First-principles data

[r2SCAN meta-GGA] RhY2Ge (Amm2): lowest optical phonon at the zone centre (negative if imaginary) = 81.44 cm⁻¹
[DFT (PBEsol)] FrLuTe2 (P63/mmc) (remark: without LO-TO splitting): top optical phonon = 153 cm-1
[HSE06 hybrid DFT] ZnSnF6 (R-3): theoretical band gap = 6.27 eV
[r2SCAN meta-GGA] ordered GeS0.4Se0.4Te0.2 (R3m): lowest optical phonon at the zone centre (negative if imaginary) = 35.98 cm⁻¹
[MACE-MPA-0 (machine-learned potential)] CuNi4W (F-43m): energy of formation = 0.05 eV/atom
[HSE06 hybrid DFT] ordered Ga0.75Al0.25N (I-42m), uniaxial ε_[001] = -4.5%, ε⊥ = 0: theoretical smallest direct gap = 3.906 eV; vs observed: Ga0.75Al0.25N (alloy, P63mc): band gap 3.95 eV (film, 106 nm, 300 K, spectroscopic ellipsometry)
[PET-OMat-S (machine-learned potential)] V3HfSi2C2 (P3m1): lowest optical phonon at the zone centre (negative if imaginary) = 100.1 cm⁻¹
[HSE06 hybrid DFT] HfSeH2 (R3m): volume = 11.8 Å³/atom
[PET-OMat-S (machine-learned potential)] HgAg2SiSe3Te (Cm), (001) plane strained biaxially by +1.5%, remaining dimensions unchanged: lowest optical phonon at the zone centre (negative if imaginary) = 22.41 cm⁻¹
[r2SCAN+D3(BJ)] InGaSe2I2 (Cm): volume = 33.5 Å³/atom
[DFT (PBEsol)] ordered Sn0.2Si0.8 (R-3m), at the lattice parameters of GeSi4: theoretical band gap = 0.00 eV
[DFT (PBEsol)] InGa2N2As (P3m1): phonon-limited resistivity at 300 K = 40.2 μΩ cm
[r2SCAN meta-GGA] NiYLiSi (F-43m): energy of formation = -0.55 eV/atom
[r2SCAN meta-GGA] ordered HgSe0.75Te0.25 (R3m), (11-20) in-plane biaxial strain of +2.4%: theoretical band gap = 0.00 eV
[r2SCAN meta-GGA] Zn3AsBr3 (Pm): volume = 27.5 Å³/atom
[RS-DDH] Cd2Zn3S2Se3 (Imm2), +0.5% biaxial strain in the (001) plane: theoretical smallest direct gap = 2.105 eV
[vdW-DF2] Al5GaPAs5 (P3m1) (remark: doubtful: it includes the strain energy of another functional's geometry): energy of formation = -0.61 eV/atom
[EV93] Ca3Ta2O8 (R-3m) (remark: doubtful): hole mass (harmonic mean over directions) = 2.057 m_e
[WC] ZnLaSi (P4/nmm): density of states within about 0.2 eV of the Fermi level = 0.921 states/eV per atom
[DFT (PBEsol)] ZrPSe (Immm): elastic Debye temperature = 446.4 K
[HSE06 hybrid DFT] Ti3Zn2In (P4/mmm): energy of formation = -0.16 eV/atom
[r2SCAN meta-GGA] TaTiN2 (Pmma): energy of formation = -1.33 eV/atom
[HISS] RuLaNaH6 (F-43m), under +4.5% shear between [001] and [110]: theoretical smallest direct gap = 4.517 eV
[PET-OMAD-S (machine-learned potential)] monteponite (CdO), (110) in-plane biaxial strain of -1.5% (remark: without LO-TO splitting): top optical phonon = 302 cm-1; vs observed: unstrained CdO (rocksalt, Fm-3m): highest zone-centre phonon 262 cm⁻¹ (infrared measurements)
[rev-vdW-DF2] Y2SrF8 (C2/m): hole mass (harmonic mean over directions) = 4.015 m_e
[DFT (PBEsol)] YHOSe (P21/m), (001) plane strained biaxially by -4.5%, remaining dimensions unchanged: lowest optical phonon at the zone centre (negative if imaginary) = 93.46 cm⁻¹
[DFT (PBEsol)] Al6Si5 (R-3c), (0001) in-plane biaxial strain of -1.6%: lowest optical phonon at the zone centre (negative if imaginary) = 54.88 cm⁻¹
[MS2] Ag3Na3Sb2 (R-3m): volume = 25.1 Å³/atom
[rVV10] CdSbSe3 (R-3): shear modulus (Hill average) = 12.13 GPa, Young's modulus (Hill average) = 31.93 GPa, elastic constant C11 = 64.73 GPa, elastic constant C12 = 26.96 GPa, elastic constant C13 = 15.15 GPa, elastic constant C33 = 34.18 GPa
[r2SCAN meta-GGA] ordered Mg0.5Hg0.5Se0.75Te0.25 (P3m1), (0001) in-plane biaxial strain of -1%: lattice constant a = 4.339 Å, lattice constant c = 14.36 Å, density = 5.774 g/cm³, mean distance to the nearest neighbour = 2.629 Å, shortest distance from Se to its first shell of neighbours = 2.569 Å, longest distance from Se to its first shell of neighbours = 2.677 Å
[DFT (PBEsol)] WV4 (R-3m), at 12 GPa: density of states within about 0.2 eV of the Fermi level = 1.309 states/eV per atom
[DFT (PBEsol)] Ag3Pt (C2/m): lowest optical phonon at the zone centre (negative if imaginary) = 81.06 cm⁻¹